Computed values

At the GGA-PBEsol level, AuZn₂Ge (#123) shows a softest optical mode frequency at q = 0 (negative if unstable) of 61.43 1/cm, a power reflection coefficient at 589 nm of 79.51 %, an index of refraction at 589 nm of 2.144, an extinction coefficient at 589 nm of 5.655, an index of refraction at 193 nm of 0.832 and an extinction coefficient at 193 nm of 1.929.
Experimentally, unstrained MoNi3 (Pmmn) has a volume of 11.90 Å³/atom (diffraction). According to r2SCAN+rVV10, MoNi₃ (#59) (+2.4% (010) biaxial strain) has a volume of 11.8 Å3/atom.
At the GGA-PBEsol level, Sr₄Te₃S (#221) (+1% strain applied along the [001] axis) shows a volume of 34.3 Å3/atom.
According to HSE, Sc3InGa2Al4P10 (C2) has a calculated Eg^dir of 1.966 eV.
As measured, SnSe (alpha-SnSe, GeS type, orthorhombic Pnma) has a bulk modulus of 31.1 GPa (synchrotron powder XRD in DAC). At the r2SCAN+rVV10 level, rocksalt stannous selenide (initially in the B1 phase) shows a bulk elastic modulus of 57 GPa.
According to rev-vdW-DF2, In5GaSe6 (Cm) (+1% biaxial strain in the (001) plane) (remark: doubtful: the gap is so narrow that the bands may be crossed or inverted) has a calculated energy band gap of 0.04 eV.
According to SevenNet-l3i5 (machine-learned potential), ZrScRu7 (Cm) has a volume of 16.0 Å3/atom.
At the GGA-PBEsol level, WNi4Ag3 (I4/mmm) shows a softest optical mode frequency at q = 0 (negative if unstable) of 96.68 1/cm.
At the RS-DDH level, C₄H₉NO₄S (#7) shows a calculated Eg^dir of 7.840 eV.
At the LDA level, IrSn₂ (#225) (-0.75% (110) biaxial strain) shows a D(E) averaged from about 0.2 eV below to about 0.2 eV above EF of 0.426 states/eV per atom, a Fermi-surface average of vF of 7.645 10⁵ m/s, a ΔE vs. the undeformed cell of 1.105 meV per atom and a mean in-plane stress (negative in compression) of -1.254 GPa.
According to GGA-PBEsol, LaHO2 (P21/m) has an average electron effective mass of 0.53 m0.
According to MACE-MPA-0 (machine-learned potential), Fe₃Co₂Pt (#164) has an elastic constant C44 of 57.61 GPa, a ν (Hill average) of 0.361, a polycrystalline P-wave velocity of 5.319 km s⁻¹, a S-wave velocity of the polycrystalline material of 2.479 km s⁻¹ and a Debye characteristic temperature from elastic data of 357.0 K.
According to HSE06+D3, C₈H₈N₂Se₂ (#15) (at 3 GPa) (remark: doubtful) has a hole eff. mass (directional harmonic avg.) of 2.077 m0.
At the WC level, ScMnPt2 (P4/mmm) (-1.2% biaxial strain in the (001) plane) (remark: doubtful) shows a ΔE vs. the undeformed cell of 4.000 meV per atom.
According to SCAN+rVV10, MgErIr₄ (#216) has an E_form of -0.75 eV per atom.
According to HSE06+D3(BJ), Sn₃S₃Se₂Te (#156) (+0.8% (0001) biaxial strain) (remark: doubtful: the average over energy may be far from the value at the Fermi level itself, and can even change the other way) has a D(E) averaged from about 0.2 eV below to about 0.2 eV above EF of 0.090 states/eV per atom.